1. Hf5Fe4Al (P4/mmm): DFT (PBEsol) (remark: doubtful) degree of spin polarisation around EF 44.84 %
2. GePbC2 (P3m1): DFT (r2SCAN) density of states N(E) averaged over approximately EF ± 0.4 eV 0.113 states/eV per atom
3. Hf4CrAlN2 (P-6m2): DFT (PBEsol) (remark: doubtful) atomic volume 14.9 A^3/atom
4. CeNiSi (P63/mmc): DFT (r2SCAN) isotropic shear modulus μ (Hill approximation) 39.00 GPa, E_Hill 104.7 GPa, C11 181.5 GPa, C12 106.1 GPa, C13 81.04 GPa, C33 125.3 GPa
5. Ta10Nb3 (P-1): PET-MAD-S 1.6 (machine-learned potential) isotropic shear modulus μ (Hill approximation) 29.99 GPa, E_Hill 83.45 GPa, ν_VRH 0.391, aggregate compressional wave velocity VP 3.384 km s⁻¹, aggregate shear-wave velocity VS 1.430 km s⁻¹, θD from elastic constants 183.0 K
6. In2AlN2Sb (P-3m1): PET-OMat-S (machine-learned potential) isotropic shear modulus μ (Hill approximation) 15.48 GPa, E_Hill 44.03 GPa, C11 158.4 GPa, C12 99.71 GPa, C13 35.55 GPa, C33 190.9 GPa
7. UFeS3 (Cmcm): DFT (PBEsol) ΔEf -1.03 eV/atom
8. FeCo2 (Cmmm): PET-OMat-S (machine-learned potential) (remark: not the ground state) atomic volume 11.2 A^3/atom
9. 2H-CuAlO2 (P63/mmc): DFT (r2SCAN) atomic volume 9.9 A^3/atom; vs lab value: volume = 9.99 Å³/atom (diffraction)
10. Nb11Ru (Immm), +3% uniaxial strain along [010]: DFT (r2SCAN) atomic volume 17.7 A^3/atom
11. Au2HgSnSSe3 (Cm): DFT (r2SCAN) theoretical smallest valence-to-conduction band gap at the same k-point 0.649 eV
12. antimony pentoxide (C2/c): hybrid DFT (HSE06) theoretical bandgap 2.22 eV; vs lab value: Sb2O5 (phase not stated): band gap = 3.0 eV (anodic passive film on the metal)
13. RaMgPH (P3m1): DD-RSH-CAM theoretical smallest valence-to-conduction band gap at the same k-point 3.132 eV
14. Ag4TeSe2 (P1), +2% uniaxial strain along [100]: DFT (PBEsol) longest Te bond length in the first coordination shell 2.949 Å, mean transverse strain ε_trans -0.884 %
15. FePd2Ni (P2/m), at 8 GPa: vdW-DF-C09 atomic volume 12.6 A^3/atom
16. Mo2B (P-31m): DFT (PBEsol) lowest ω_opt(Γ) (< 0 if imaginary) 148.3 cm^-1